First-principles data

[LAK on r2SCAN geometries] amorphous InGaZnO4 of low density (5.24 g/cm³), O atom (bonded to 3 In; to 4 In without the defect; 3.00 Å from the defect) at an O vacancy holding one H (charge -1; as H on metal; the missing O was bonded to 2 In and 1 Ga; nearest metals In at 1.6 Å, In at 2.0 Å, In at 2.9 Å, In at 3.5 Å and Ga at 3.5 Å) (remark: such values missed their lab check; a learned potential made the glass; metals trap two of the electrons, and in HSE06 such forms are almost never as stable as charge +1): oxygen-17 quadrupolar coupling C_Q = 5.15 MHz
[DD-r2SCAN] β-Si3N4 (P63/m), Hg on Si's site, net spin 1 μB at charge -1 and 0 μB at charge -2 (remark: such values missed their lab check): vertical PL energy, conduction band electron captured by the defect at q = -1 = 4.24 eV, vertical photoionization energy for electron emission from charge state -2 = 5.48 eV, vertical photoluminescence energy for hole capture at charge -2 = 1.47 eV, vertical hole photoionization energy of the defect in charge state -1 = 2.71 eV
[r²SCAN] Co interstitial in a-Si3N4, charge -1, Fermi level at mid-gap, mean over cells' lowest sites (remark: not checked against measurements; a learned potential made the glass; the guest binds to a flaw of the glass in some cells): dissolution energy relative to bulk Co = 1.63 eV, solution energy referenced to the isolated Co atom = -2.99 eV
[r2SCAN on r2SCAN+rVV10 geometries] (10-10) surface of AlN with one NH2 group bound to each outermost aluminum atom and one hydrogen atom to each outermost nitrogen atom, surface N atom (bonded to 2 H and Al, and to Al of the adsorbate; donating 2 H bonds to N; level with the adsorbate-free surface's top heavy atom) beside the adsorbed product of the step N-AlMe2* + NH3 → N-AlMe(NH2)* + CH4 (earlier: AlMe3 monomer binds at N-H and loses Me as CH4), coverage 1.08 per nm² (remark: the product may have lower forms): ground-state Bader charge of N = -1.75 e, QTAIM charge of N in the presence of the core hole, including the hole's charge = -1.49 e
[PBEsol + Landauer transport] fcc Cu bicrystal boundary of asymmetric tilt type, 25.9° about [111], plane pair (-9 16 -7)/(-1 1 0) (remark: the same calculation in r2SCAN missed its lab check; a form of nearly equal energy has another resistance): ASR (area-specific resistance) = 0.174 fΩ m², average electron reflection coefficient, incident from the (-9 16 -7) grain = 15.0 %, average electron reflection coefficient, incident from the (-1 1 0) grain = 18.3 %, ballistic Landauer conductance per unit area = 0.9601 ×10¹⁵ S/m²
[r²SCAN] germanium (Fd-3m, cubic), in biaxial tension in (100), equal strains in the plane, free along its normal: out-of-plane strain at 20% biaxial strain = -24.4 %
[ωB97M-V/SMD//B3LYP-D4] the second intermediate in the aqueous cleavage of the B-N bond of B(OH)2-NHB(NH2)2 (a cluster model of boron nitride) by acid hydrolysis with H3O⁺, 3 further explicit waters, etchant at 1 mol/L, associative path; at this point: adduct: B–N(leaving group) Wiberg bond index = 0.52, intrinsic atomic orbital (IAO) charge on the B center = 0.89 e, IAO charge on the leaving N = -0.74 e
[LC-ωPBE-D3(BJ)/SMD//B3LYP-D4] the aqueous cleavage of the Ga-O bond of GaF2(H2O)-OGa(OH)2(H2O) (a cluster model of Ga2O3) by HF with H3O⁺, 3 further explicit waters, etchant at 1 mol/L, its parts already together, a path on which the metal first binds the new group (remark: this method missed its lab check; includes the metal's uptake of water; the metal may hold too few waters; forms with a further bridge, which can be much lower, were left out): ΔG of the reactant complex vs. separated reactants (25 °C) = -26.7 kJ mol⁻¹, ΔG‡(TS1) vs. separated reactants (Ga–F formation + H transfer, 25 °C) = -0.2 kJ mol⁻¹, ΔG of the intermediate vs. separated reactants (bond intact, new ligand other than H2O on the metal, 25 °C) = -44.6 kJ mol⁻¹, Gibbs free energy of TS2 (Ga–O bond cleavage) relative to the separated reactants at 25 °C = -10.2 kJ mol⁻¹, Gibbs free energy of the product complex relative to the separated reactants at 25 °C = -28.6 kJ mol⁻¹
[r2SCAN+rVV10] bare Re(0001), etch step CCl4(g) → CCl3 (on 2 Re) + Cl (on 3 Re), where the CCl3 is held only through its Cl, with no bond from its C to the surface (CCl4 breaking its C-Cl bond), 1.05 nm² cell (remark: a far lower form of the product probably exists): zero-point correction to ΔEr, infinitely separated reactants to product = -0.06 eV
[LDA] Ce-doped o-ZrO2 (Pca2₁) at 12.5% cation substitution with clustered dopants, stress-free, Zr28Ce4O64 cell (remark: not checked against measurements): K_VRH = 225 GPa, isotropic aggregate shear modulus, (GV + GR)/2 = 100 GPa
[r2SCAN with half a core hole] amorphous In-Ga-O with In:Ga = 3:1, mean spectrum of 8 random O atoms, defect-free, quenched sample 1, 1 eV broadening, energy scale calibrated to ZnO's measured peak (remark: not checked against measurements; a learned potential made the glass): O K-edge XAS peak cross-section (1st of 2 peaks) = 0.99 Mb, oxygen K-edge photoabsorption cross section at peak 2 of 2 = 0.93 Mb
[harmonic transition-state theory on r2SCAN+rVV10//rev-vdW-DF2] reaction C2* → 2 C* on N-terminated ε-TaN(10-11) (remark: the same calculation in rev-vdW-DF2 missed its lab check on barriers; a much lower path may exist): log10 k_fwd (s⁻¹) at 200 °C = -25.3, log10 k_fwd (s⁻¹) at 300 °C = -18.6, log10 k_fwd (s⁻¹) at 400 °C = -13.9, log₁₀(k_−1/s⁻¹), reverse step, per site with θ = 1 for each reacting adsorbate, T = 300 °C = -8.7
[r2SCAN+rVV10//rev-vdW-DF2] tantalum(IV) oxide (I4_1/a, tetragonal) (remark: on a k-mesh that can miss the band edges): calculated band gap = 0.72 eV; vs measured: TaO2 (P42/mnm): band gap = 0.3 eV (film, spectroscopic ellipsometry)
[r2SCAN+rVV10] Hf0.5Zr0.5O2:Co (Pca2₁, 3.12% cation-site substitution, 1.56% of O sites vacant for charge balance), stress-free, one quasi-random Zr16Hf15CoO63 cell, uniform polarization reversal through the tetragonal structure: volume per cation at the transition state = 33.49 Å3, calculated band gap (at the transition state) = 2.30 eV
[ωB97X-D3(BJ)] gaseous Mo(OAc)3⁻, quintet, anion of: tris(acetato)molybdenum: net Hirshfeld charge on the Mo atom = 0.51 e, least positive Hirshfeld charge on one acetato ligand = -0.54 e, most positive Hirshfeld charge on one acetato ligand = -0.43 e, Hirshfeld atomic spin population of molybdenum = 3.57, lowest Hirshfeld spin population on one acetato ligand = 0.14, highest Hirshfeld spin population on one acetato ligand = 0.15
[HSE06] single O vacancy in the near-interface region of an amorphous Al2O3/(-201)-oriented β-Ga2O3 structure, 0.8 Å into the β-Ga2O3 from interface 2, at a site bonded to 3 Ga (remark: one site in one model; a metastable level; this method missed its lab check): (+1/0) charge transition level above the VBM of β-Ga2O3 = 2.71 eV, transition level below conduction band of β-Ga2O3 (+1/0) = 1.48 eV, thermodynamic transition level ε(+1/0) relative to the valence band maximum of amorphous Al2O3 = 2.00 eV, trap depth below the conduction band of amorphous Al2O3, +1/0 transition = 3.44 eV
[r2SCAN ΔSCF] Ga2O3 (amorphous), metal with a share of the trapped electrons at an O vacancy holding one H (charge -1; with two electrons trapped on metals) (remark: not checked against measurements; a learned potential made the glass; without the cell's charged background, about 0.2 eV higher per unit of positive charge; some sites include a lasting rearrangement of the glass; most sites are probably less stable than at charge +1): Ga 2p core-level shift (CLS) averaged over 22 Ga sites and referenced to the mean Ga binding energy in the defect-free film = -0.39 eV, Ga 2p BE shift vs. the defect-free film's Ga mean (lowest of 22 Ga sites) = -1.34 eV, highest Ga 2p core-level shift among 22 Ga sites, relative to the mean Ga 2p binding energy of the defect-free film = -0.02 eV
[RPBE//r2SCAN+rVV10] bare InP(110) following fluorine adsorption, 16.3 × 10¹⁴ cm⁻² F added, reaction F(g) → F(surface), 1.47 nm² cell (remark: r2SCAN+rVV10 missed its lab check on metals; a rebuilt layer, which a real surface needn't reach): average ΔE of reaction over the coverage range from zero to the present coverage = -4.01 eV
[PBE0-D3(BJ)] gaseous GaCl2(NSi2H6), NSi2H6: disilylamido: Ga-L bond length (L bound through Cl) = 2.117 angstrom, Ga-L bond length (L bound through N) = 1.809 angstrom, IAO partial charge of the central Ga atom = 0.89 e, net Bader charge on the Ga center = 1.64 e
[harmonic transition-state theory on RPBE//rev-vdW-DF2] the reaction N2H4* + F* → NH2NH* + HF* on W(110): log₁₀(k_−1/s⁻¹), reverse step, per site with θ = 1 for each reacting adsorbate, T = 300 °C = 8.7
[RPBE on r2SCAN+rVV10 geometries] Co adatom on free-standing graphene with a divacancy (remark: not checked against measurements; leaving the opening costs more; this method shows no barrier at that structure): through-plane migration barrier across the sheet from the deepest site = -0.39 eV
[r²SCAN] Y-doped wurtzite GaN with Y on 33.3% of cation sites, (0001) film at -1% biaxial strain, one quasi-random Ga32Y16N48 cell, lowest unconstrained path found for polarization reversal in 48 formula units (remark: not checked against measurements): ΔEsw (switching barrier) = 48.8 meV per formula unit
[rev-vdW-DF2] the reaction AlH(Me-amd)* → Al(Me-amd)* + H* on Al/Ir-terminated IrAl(110), Me-amd: N,N'-dimethylacetamidinate (remark: this method missed its lab check; a bond is so stretched that an adsorbate may be little more than its pieces): activation energy from the adsorbed reactant = 0.19 eV
[PBEsol + Boltzmann transport] diplatinum silicide (I4/mmm, tetragonal) (remark: the same calculation in r2SCAN missed its lab check): EMFP at 295 K, ∥ a (ρλ product / phonon-limited resistivity) = 37.0 nm, electron mean free path in the c direction at 295 K, as the ρλ product over the electron-phonon resistivity = 18.4 nm, electron mean free path along [100], weighted by contribution to the current, at 295 K = 40.9 nm, current-weighted electron mean free path along the c axis at 295 K = 28.5 nm